Benchmark for ZrP (Fm-3m)

Volume: expt.: 18.30 Å³/atom (diffraction) | calculated: a learned potential, on a structure that the potential relaxed and DFT didn't, by a learned potential, on a structure that it relaxed and DFT didn't 18.08 Å³/atom